First-principles data

| Crystal | Symmetry | System | Functional | Remark | Result | measured |
|---|---|---|---|---|---|---|
| monoclinic Ga<sub>2</sub>NAs | Cm, no. 8 | under biaxial strain of -1% in the (001) plane | vdW-DF-cx | - | average DOS within approximately ±0.4 eV of the Fermi level 0.091 states/eV per atom; ΔE vs. the undeformed cell 1.865 meV/atom; mean in-plane stress (negative in compression) -1.646 GPa | - |
| cubic WNb | Pm-3m, no. 221 | external pressure of 16 GPa | r2SCAN | - | V/N 15.9 Å³/atom | - |
| GaAlN2 | P3m1 | +1% biaxial strain in the (11-20) plane | PBE+D3 | - | V/N 11.3 Å³/atom | - |
| cubic elemental sulfur | Pm-3m, no. 221 | - | PBEsol | - | bulk elastic modulus 99 GPa | S (Fddd): bulk modulus = 7.61 GPa (298 K) |
| berlinite (AlPO4) | P3221 | - | SevenNet-l3i5 (machine-learned potential) | - | V/N 13.8 Å³/atom | volume = 12.89 Å³/atom (diffraction) |
| trigonal GaAl<sub>2</sub>H<sub>9</sub> | P-3m1, no. 164 | - | revPBE+D3(BJ) | - | average DOS within approximately ±0.4 eV of the Fermi level 0.038 states/eV per atom | - |
| rhombohedral Zr<sub>3</sub>Ge<sub>3</sub>N<sub>8</sub> | R3, no. 146 | under biaxial strain of +1% in the (0001) plane | PBEsol | doubtful | m<sub>h</sub>* (harmonic average over directions) 2.182 m_e | - |
| CsCl-type PdAl | - | - | r2SCAN | - | elastic modulus C<sub>44</sub> 92.38 GPa; ν (Hill average) 0.345; speed of sound (longitudinal, polycrystalline) 5.697 km s⁻¹; isotropic aggregate V<sub>S</sub> 2.773 km s⁻¹; Debye temperature Θ<sub>D</sub> from the average sound velocity 383.0 K | - |
| AgCuCoSn | R3m | - | PET-OMat-S (machine-learned potential) | - | formation energy from the elements 0.16 eV/atom | - |
| monoclinic Ti<sub>2</sub>PtPdSi<sub>4</sub> | Pm, no. 6 | - | MACE-MPA-0 (machine-learned potential) | doubtful: it relaxed to a cell whose proportions differ from the given one's by over 8% | formation energy from the elements -0.50 eV/atom | - |
| zinc-blende germanium carbide | F-43m, no. 216 | under biaxial strain of +2% in the (001) plane | PET-OMat-S (machine-learned potential) | - | V/N 12.5 Å³/atom | - |
| orthorhombic In<sub>3</sub>Au<sub>2</sub>AlSb<sub>6</sub> | C222, no. 21 | - | PBEsol | - | formation energy from the elements 0.05 eV/atom | - |
| trigonal Si<sub>6</sub>GeSn<sub>5</sub> | P3m1, no. 156 | under biaxial strain of -1% in the (0001) plane | WC | - | computed band gap 0.00 eV | - |
| orthorhombic NbRu<sub>3</sub>O<sub>8</sub> | Cmmm, no. 65 | uniaxially strained by -3% along [100] | PBE | - | longest Ru–neighbour distance in the first coordination sphere 2.053 angstrom; mean transverse strain ε<sub>trans</sub> 1.289 % | - |
| rhombohedral TaCu | R-3m, no. 166 | - | PBE | - | average DOS within approximately ±0.2 eV of the Fermi level 0.776 states/eV per atom | - |
| ZrSi5N8 | I-4 | - | PBE | without LO-TO splitting | highest-frequency Γ mode without LO–TO splitting 943 cm^-1 | - |
| GaSe | - | sheet | HSE06@PBE | - | valence band maximum below the vacuum level 6.24 eV | - |
| tetragonal Mn<sub>2</sub>CoPdNi<sub>12</sub> | I4/mmm, no. 139 | - | PET-OMat-S (machine-learned potential) | - | elastic modulus C<sub>44</sub> 122.7 GPa | - |
| AuPSn2O6 | Pmm2 | - | PBEsol | - | computed E<sub>g</sub>^dir 0.451 eV | - |
| TiYAl2O6 | Imm2 | - | HSE06 | - | largest local spin magnetic moment μ<sub>spin</sub> 0.718 μ_B | - |
| monoclinic CoPdNi<sub>2</sub>Ge<sub>4</sub> | Pm, no. 6 | under biaxial strain of -1.2% in the (001) plane | PBEsol | - | V/N 13.5 Å³/atom | - |
| trigonal PbSiCSn | P3m1, no. 156 | - | PBE | doubtful | mean Fermi velocity ⟨v<sub>F</sub>⟩ 7.310 10⁵ m/s | - |
| rhombohedral MgZnNBr | R3m, no. 160 | external pressure of 1 GPa | MACE-MPA-0+D3(BJ) (machine-learned potential) | - | V/N 14.3 Å³/atom | - |
| ScZnTl | P63/mmc | - | PBEsol | - | formation energy from the elements -0.27 eV/atom | - |
| CuGaSSe | Cc | -2.4% biaxial strain in the (100) plane | PBE | - | V/N 20.4 Å³/atom | - |
| PtAl4 | C2/m | at 10 GPa | PBE | - | average DOS within approximately ±0.2 eV of the Fermi level 0.302 states/eV per atom | - |
| spinel Y<sub>2</sub>CdS<sub>4</sub> | - | under biaxial strain of +1% in the (001) plane | r2SCAN+D3(BJ) | - | CBM effective mass 0.26 m_e | - |
| MgZn7O8 | C2/m | +1% biaxial strain in the (001) plane | PBEsol | - | ΔE vs. the undeformed cell 1.454 meV/atom; mean in-plane stress (negative in compression) 2.556 GPa | - |
| monoclinic Co<sub>2</sub>CuAl<sub>3</sub> | C2/m, no. 12 | -3.6% (001) biaxial strain, out-of-plane dimension fixed | PBEsol | - | total magnetic moment per atom 0.14 μB per atom | - |
| rhombohedral barium metatitanate | - | - | PBEsol | - | lattice parameter along the a axis 5.635 angstrom; cell length c 6.923 angstrom; D<sub>calc</sub> 6.102 g/cm3; average nearest-neighbor distance ⟨d<sub>NN</sub>⟩ 2.064 angstrom | a = 5.656, c = 6.953 Å (diffraction); BaTiO3 (phase not stated): density = 5.9 g/cm³ (described as isotropic) |
| orthorhombic TiSi<sub>2</sub>O<sub>6</sub> | C222, no. 21 | lattice fixed to that of SnSi<sub>2</sub>O<sub>6</sub> | PBEsol | - | average nearest-neighbor distance ⟨d<sub>NN</sub>⟩ 1.661 angstrom; average nearest-neighbor distance at the 4-coordinate Ti site 1.815 angstrom | - |
| hexagonal tungstia | P6/mmm, no. 191 | - | PBE | - | arithmetic mean of the Voigt and Reuss shear moduli 115.8 GPa; polycrystalline Young's modulus (Hill) 285.6 GPa; elastic modulus C<sub>11</sub> 378.4 GPa; elastic modulus C<sub>12</sub> 86.22 GPa; elastic modulus C<sub>13</sub> 30.00 GPa | - |